Simulation summary

According to SevenNet-l3i5 (machine-learned potential), δ-AuSn (P6_3/mmc) has an E_f of -0.19 eV atom⁻¹. Experimentally, it has a formation enthalpy of -30.5 kJ/mol (hexagonal, 298 K).

According to MACE-MPA-0+D3(BJ) (machine-learned potential), the (100) surface of β-Ga2O3 (C2/m) (11.9 Å film) has an E_surf of 0.73 J m⁻².

At the DFT-PBE level, the (100) surface of In3Ga2As4Sb (Imm2) (8.5 Å film) shows a valence band maximum below the vacuum level of 4.64 eV.

According to DFT-HSE06, the Sn_Ge defect in GeSi (Imm2) (1 out of 16) has a theoretical widest gap in the density of states around EF of 0.496 eV and a theoretical HOMO-LUMO gap of 0.496 eV. Experiment gives Si0.5Ge0.5 (alloy, amorphous) an optical gap of 1.45 eV (film, hydrogenated a-Si,Ge:H, about 50 at.% Ge, glow discharge, Tauc plot).

According to DFT-PBEsol, the C_i^{0} defect in Ga4Mn (Im-3m) (30-site supercell) has a largest displacement magnitude among host-lattice atoms of 0.132 Å.

According to SevenNet-l3i5 (machine-learned potential), GaInSe2 (Cm) (remark: doubtful: it includes the strain energy of another functional's geometry) has an E_f of -0.52 eV atom⁻¹.

At the DFT-r2SCAN level, the In_Pb defect (5-fold site) in lanarkite (O5Pb2S) (12.5% In-doped) shows a total spin moment per cell of 1 Bohr magnetons and a largest single-site spin moment (m_max) of 0.440 Bohr magnetons.

At the rev-vdW-DF2 level, the V_Te^{0} defect (site 2 of 4) in trigonal GeSb4Te7 (relative to the pure elements, supercell of 36 atoms) shows a formation enthalpy of 1.63 eV.

According to PET-OMat-S (machine-learned potential), a (110)-oriented BaBiClSr surface (P4/mmm) (13.2 Å thin film) has an E_surf of 0.19 J m⁻².

According to HSE06@PBE, O2Si (P1) has a theoretical widest gap in the density of states around EF of 7.465 eV and a theoretical HOMO-LUMO gap of 7.465 eV. Measurements on O2Si (phase not stated) find a band gap of 9.0 eV (indirect).

At the vdW-DF-cx level, a 2D sheet of Bi2Sb2SeTe5 (Pm) (2-layer stack) shows a theoretical Eg of 0.51 eV.

At the r2SCAN+D3(BJ)-ATM level, BiIr2NbS8 (Pmn2_1) (remark: doubtful: it includes the strain energy of another functional's geometry) shows an E_f of -0.66 eV atom⁻¹.

According to revTPSS, a 2D sheet of C (R-3m) (3-layer stack) has a workfunction of 4.19 eV. When C (graphene, P63/mmc) is measured, the work function is 4.34 eV (monolayer, film).

According to DFT-r2SCAN, the (001) surface of NiAl5 (P2/m) (12.9 Å film) (remark: doubtful: the cells may differ in a second way, such as a distortion that only some of them made, so their differences needn't come from the stated change) has an average nearest-neighbour interatomic distance of 2.569 Å, a height difference between the highest and lowest nuclei in the film of 11.18 Å and a shortest interatomic distance of 2.510 Å.

At the r2SCAN+rVV10+SOC level, the As_S defect in Pb3S2Se (I4/mmm) (1 out of 10) (remark: doubtful: it includes the strain energy of another functional's geometry) shows a substitution energy of 1.75 eV.

At the LAK level, a 2D sheet of Br2Pb (Cmce) (2-layer stack) shows a valence band maximum below the vacuum level of 7.27 eV.

At the DFT-PBEsol level, the (010) surface of Ge2Sc2Se2Te3 (Cm) (11.4 Å film) shows a theoretical Eg of 0.77 eV.

According to DFT (LDA), a (001)-oriented NaCl-type BiSc surface (14.9 Å thin film) (remark: doubtful: it includes the strain energy of another functional's geometry) has an E_surf of 0.67 J m⁻².

According to DFT (LDA), a neutral C vacancy (site 1 of 2) in Zr2CN (P-3m1) (36-atom cell) has an electronic DOS in a window of about ±0.4 eV centered on the Fermi energy of 0.273 states/eV per atom.

At the DFT-PBE level, a (110)-oriented AuCo surface (P4/mmm) (7.8 Å thin film) shows an average nearest-neighbour interatomic distance of 2.575 Å, a height difference between the highest and lowest nuclei in the film of 6.123 Å and a shortest interatomic distance of 2.496 Å.

At the DFT-PBE level, a (111)-oriented fluorite-type Al2Pt surface (Fm-3m) (17.0 Å thin film) shows an electronic DOS in a window of about ±0.2 eV centered on the Fermi energy of 0.416 states/eV per atom.

At the vdW-DF-C09 level, a (110)-oriented film of AlNi (roughly 14 angstroms thick) shows an electronic DOS in a window of about ±0.2 eV centered on the Fermi energy of 0.492 states/eV per atom.

According to DFT (LDA), a 2D sheet of AlCl3 (C2/m) (1-layer-thick film) has a theoretical minimum vertical band gap of 5.381 eV.

According to DFT-r2SCAN, a (0001)-oriented alpha-quartz-type BeF2 surface (12.2 Å thin film) has a valence band maximum below the vacuum level of 10.16 eV.

At the HSE06@PBE level, the (100) surface of ZnO (P42/mnm) (8.3 Å film) shows a theoretical minimum vertical band gap of 2.909 eV. Experiment gives bulk ZnO (wurtzite, P63mc) a band gap of 3.2 eV.

At the DFT-r2SCAN level, face-centered cubic Co shows a net spin moment of 1.87 μ_B/atom. As measured, Co (Fm-3m) has a saturation moment per atom of 1.8 μB (fcc).

According to DFT-PBEsol, a (11-20)-oriented Al3Rh surface (P-6m2) (4.4 Å thin film) has an E_surf of 1.60 J m⁻².

At the DFT-PBE level, a (010)-oriented CN2Ti3 surface (C2/c) (4.5 Å thin film) shows an electronic DOS in a window of about ±0.2 eV centered on the Fermi energy of 0.424 states/eV per atom.

According to DFT-r2SCAN, GeO4Si (C222_1) has a lattice parameter along the a axis of 7.035 Å, a cell length b of 7.043 Å, a c-axis lattice parameter of 6.942 Å, a D_calc of 3.181 g/cc, an average nearest-neighbour interatomic distance of 1.640 Å and a shortest interatomic distance of 1.621 Å.

At the r2SCAN+rVV10 level, a (100)-oriented TiAl3-type Pd3Ta surface (5.9 Å thin film) shows an electronic DOS in a window of about ±0.2 eV centered on the Fermi energy of 0.741 states/eV per atom.

At the DFT-PBEsol level, GeO12SiSn2Zn4 (R3) (remark: doubtful: it includes the strain energy of another functional's geometry) shows a formation energy referenced to the R3 phases of Zn2SnGeO6 and Zn2SnSiO6 of 3.367 meV per atom.

At the DFT-r2SCAN level, the V_In^{0} defect in AsIn2P (P-4m2) (32-site supercell) (remark: doubtful: the moment doesn't fit the electron count, so bands are partly filled on this k-mesh) shows a total spin moment per cell of 1.846 Bohr magnetons and a largest single-site spin moment (m_max) of 0.164 Bohr magnetons.